Simulation summary

Crystal	Space group	System	Functional	Remark	Result	experiment
Al2PSb	P3m1	-0.5% uniaxial strain along [11-20]	r²SCAN	-	theoretical smallest direct gap 0.733 eV	-
Co₂NiTiSi₂	P2₁/c, No. 14	+2.4% [100]/[010] shear strain	PBEsol	-	mean distance to the closest neighbouring atom 2.294 Å; distance from titanium to the closest atom in its first coordination shell 2.557 Å; distance from Ti to its farthest first-shell neighbor 2.798 Å	-
VTiNb₂O₈	Cm, No. 8	(001) in-plane biaxial strain of -0.8%	PBEsol	-	distance from V to its farthest first-shell neighbor 2.199 Å; strain perpendicular to the (001) plane 0.587 %	-
YGe₂NbO₈	I4̄, No. 82	+2% axial strain in the [100] direction	SevenNet-l3i5 (machine-learned potential)	-	total energy per atom referenced to zero strain 3.157 meV atom⁻¹; uniaxial tensile stress (negative in compression) 4.674 GPa	-
AuLi₂Mg₃	P3̄m1, No. 164	(101̄0) in-plane biaxial strain of -0.75%	RPBE	-	mean density of states in a window of roughly ±0.2 eV centred on E_F 0.350 states/eV per atom; total energy per atom referenced to zero strain 0.622 meV atom⁻¹; average in-plane stress (σ_xx + σ_yy)/2 (tensile > 0) -0.673 GPa	-
AlN	Fm-3m	-	PBEsol	-	V/N 8.3 Å3/atom	AlN (P63mc): volume = 10.43 Å³/atom (diffraction)
Zn₂Ni₅B₂As	P4/mbm, No. 127	-	PBE	-	formation energy per atom -0.19 eV/atom	-
SnCdO₂	P4mm, No. 99	at a pressure of 2 GPa	r2SCAN+D3(BJ)	-	cell parameter a 3.861 Å; unit-cell parameter c 4.259 Å; mass per unit volume 6.883 g/cc; mean distance to the closest neighbouring atom 2.175 Å	-
Nb₄TiZrN₆	C2, No. 5	(001) in-plane biaxial strain of +0.8%	PET-OMAD-S (machine-learned potential)	-	total energy per atom referenced to zero strain 1.635 meV atom⁻¹; average in-plane stress (σ_xx + σ_yy)/2 (tensile > 0) 3.044 GPa	-
LiNbO3-type lithium metatantalate	-	(112̄0) in-plane biaxial strain of +2.4%	LDA	-	theoretical energy band gap 3.54 eV	unstrained LiTaO3 (R3c): band gap = 4.71 eV (UV absorption edge)
CuAl3	C2/m	-	PET-OMat-S (machine-learned potential)	-	V/N 15.0 Å3/atom	-
Al₂NP	R3m, No. 160	[11̄00] axis strained by +1%, remaining dimensions unchanged	LDA	-	total energy per atom referenced to zero strain 0.703 meV atom⁻¹; uniaxial tensile stress (negative in compression) 1.706 GPa	-
BiSnSbTe₄	I4̄m2, No. 119	-	rSCAN	doubtful: it includes the strain energy of another functional's geometry	formation energy per atom -0.09 eV/atom	-
ordered In₀.₇₅Al₀.₂₅Sb	Pmm2, No. 25	-	PBE+D3(BJ)	-	theoretical energy band gap 0.00 eV	-
Li₂NaF₃	Immm, No. 71	at a pressure of 6 GPa	GW (G0W0 from PBE)	-	theoretical energy band gap 12.53 eV	-
TiCd₂GeO₆	R3, No. 146	(0001) in-plane biaxial strain of +2%	PBE	-	total energy per atom referenced to zero strain 9.345 meV atom⁻¹; average in-plane stress (σ_xx + σ_yy)/2 (tensile > 0) 6.278 GPa	-